Simulation summary

At the DFT-r2SCAN level, a neutral Cd vacancy in CdBeSe2 (Pna21) (Cd-rich) shows a ΔE<sub>f</sub> of 3.8 eV.
At the DFT-r2SCAN level, TaO(AsO<sub>4</sub>) (Cmc2<sub>1</sub>, No. 36) shows a ρ<sub>calc</sub> of 5.11 g/cc, a signed distance to the hull of all other phases (positive above) of -57 meV/atom and a cohesion energy of 5.76 eV atom⁻¹.
According to DFT-r2SCAN, Ni6GeSi (P4/mmm) has a ρ<sub>calc</sub> of 8.78 g/cc, a signed distance to the hull of all other phases (positive above) of 0 meV/atom, a cohesion energy of 4.90 eV atom⁻¹ and an electronic density of states at the Fermi level N(E<sub>F</sub>) of 0.52 per eV per atom.
According to PBE0, NaLiCa2Lu2Si2O8F4 (I41/acd) has a volume of 12 Å³/atom.
At the DFT-r2SCAN level, Y<sub>15</sub>ThN<sub>16</sub> (Im-3m, No. 229) shows a magnetization M of 0.0 μB/atom.
At the DFT-r2SCAN level, a (230)-oriented surface of Na<sub>3</sub>TaO<sub>4</sub> (Pmn2<sub>1</sub>, No. 31) shows a surface energy σ of 0.4 J m⁻².
At the DFT-HSE06 level, Y<sub>11</sub>W<sub>12</sub>SbO<sub>48</sub> (Cm, No. 8) shows a volume of 13 Å³/atom.
At the DFT-HSE06 level, NbGaSi (Fdd2, No. 43) shows a calculated band gap E<sub>g</sub> of 0.0 eV.
At the DFT-r2SCAN level, a (0001)-oriented surface of Ca<sub>4</sub>SnSe<sub>2</sub>S<sub>3</sub> (R-3m, No. 166) shows a surface energy σ of 0.2 J m⁻².
According to DFT-r2SCAN, Cd<sub>7</sub>Te<sub>6</sub>S (R3m, No. 160) has a formation energy from the elements of -0.6 eV atom⁻¹.
At the DFT-r2SCAN level, MgTiN<sub>2</sub> (P4/nmm, No. 129) shows a volume of 12 Å³/atom.
According to DFT-r2SCAN, a (101)-oriented surface of Zr<sub>36</sub>Ni<sub>11</sub>N<sub>12</sub>I (Pmm2, No. 25) (without spin polarization) has a surface energy σ of 1.7 J m⁻².
According to DFT-HSE06, GeNbVTe<sub>4</sub> (P2<sub>1</sub>, No. 4) has a calculated min. direct gap of 1.20 eV and a calculated E<sub>g</sub> (with SOC) of 0.51 eV.
At the DFT-r2SCAN level, TlBa<sub>2</sub>ReO<sub>6</sub> (I4/m, No. 87) shows a formation energy from the elements of -2.2 eV atom⁻¹.
According to DFT-r2SCAN, SrCu<sub>2</sub>Al<sub>2</sub> (I4/mmm, No. 139) has a bulk modulus K of 66 GPa.
At the DFT-r2SCAN level, NbO<sub>2</sub> (P2<sub>1</sub>/c, No. 14) shows a volume of 12 Å³/atom. As measured, NbO2 (I41/a) has a volume of 11.72 Å³/atom (diffraction).
At the DFT-r2SCAN level, a (11-1)-oriented surface of Cs<sub>4</sub>Li<sub>4</sub>Cu<sub>2</sub>Ga<sub>2</sub>Se<sub>5</sub>S<sub>3</sub> (C2, No. 5) (remark: may be polar) shows a surface energy σ of 0.4 J m⁻².
At the DFT-r2SCAN level, Cu3Cd2Si (P4132) shows a modulus of rigidity of 47 GPa and a Young's modulus of 125 GPa.
At the DFT-r2SCAN level, a (11-2)-oriented surface of LiMnS<sub>2</sub> (C2/m, No. 12) shows a surface energy σ of 0.3 J m⁻².
At the r2SCAN+U level, InNbWO6 (Ima2) shows a formation energy from the elements of -2.3 eV atom⁻¹.
At the DFT-r2SCAN level, Ba<sub>4</sub>MnO<sub>6</sub> (I4/mmm, No. 139) shows a formation energy from the elements of -2.7 eV atom⁻¹.
According to DFT-HSE06, Hg<sub>8</sub>Cd<sub>7</sub>PdO<sub>16</sub> (P2<sub>1</sub>/c, No. 14) has a calculated band gap E<sub>g</sub> of 1.4 eV.
According to DFT-r2SCAN, RaBaAlNbO<sub>6</sub> (F-43m, No. 216) has a formation energy from the elements of -3.2 eV atom⁻¹.
According to r2SCAN+rVV10, ScSbO<sub>4</sub> (I4<sub>1</sub>/a, No. 88) has an energy separation to the next conduction band at the CBM of 1.04 eV, a closest approach in energy of the top valence band to the next lower band around the VBM of 0.42 eV, a hole effective mass in the lightest direction of 1.82 m₀, a maximum eigenvalue of the hole effective-mass tensor of 1.89 m₀, an energy separation between the VBM and the opposite-spin valence band edge of 0.00 eV and an energy separation between the highest and second-highest valence bands at the VBM k-point of 0.51 eV.
According to DFT-r2SCAN, CaBiZnO2(AsO4) (P21/c) has a magnetization M of 0.0 μB/atom.
According to DFT-r2SCAN, BaCu<sub>9</sub>Al<sub>2</sub> (I4<sub>1</sub>/amd, No. 141) has a magnetization M of 0.0 μB/atom.
According to DFT-r2SCAN, a (11-20)-oriented surface of (NH<sub>4</sub>)<sub>3</sub>KSn<sub>4</sub>F<sub>12</sub> (R3, No. 146) has a surface energy σ of 0.1 J m⁻².
At the DFT-r2SCAN level, a (100)-oriented surface of HgZn<sub>2</sub>O<sub>3</sub> (Fdd2, No. 43) shows a surface energy σ of 0.7 J m⁻².
At the r2SCAN+rVV10 level, NaGd<sub>2</sub>O<sub>2</sub> (I4/mmm, No. 139) shows a maximum magnetic moment on an individual atom of 6.89 μB, a volume magnetization μ<sub>0M</sub> of 0.00 T, a spin polarization ratio at the Fermi energy (absolute value) of 0.00 % and an energetic preference for ferromagnetism over the lowest-lying alternative ordering of -23 meV per magnetic atom.
According to DFT-r2SCAN, Pd<sub>3</sub>Te<sub>2</sub> (R32, No. 155) has a volume of 22 Å³/atom.
According to DFT-r2SCAN, Sc9Pt27B (P63/mcm) (no spin) has a ρ<sub>calc</sub> of 16.31 g/cc, a cohesion energy of 6.39 eV atom⁻¹ and an electronic density of states at the Fermi level N(E<sub>F</sub>) of 0.605 per eV per atom.
According to DFT-r2SCAN, CaY<sub>5</sub>Al<sub>3</sub> (Pnma, No. 62) (remark: the magnetic order is undecided) has a magnetization M of 0.0 μB/atom.